compound  symmetry  system  expt.  theory  calculated energy band gap [eV]
tetragonal AgAuF4  I4/mcm  -  -  PBE  1.07
3R-GaSe  -  -  band gap 2.1 eV (Photoluminescence)  r2SCAN+D3(BJ)  1.40
hexagonal VSn2  P6_422  -  -  PBE  0.00
monoclinic Ni3Sn2Sb2  C2/m  ε_[001] = +3%, uniaxial  -  PBE  0.00
rhombohedral ReCl6  R-3  -  -  PBEsol  0.00
monoclinic Ba8NBi4F  C2/m  under uniaxial strain of +1% in the [001] direction, other dimensions fixed  -  LDA  0.24
half-Heusler TaFeSb  F-43m  -  band gap 0.53 eV (room-temperature FTIR reflectance)  GW (G0W0@LDA)  0.78
monoclinic In6GaAlN8  Pm  pressure: 12 GPa  -  HSE06@PBE  1.20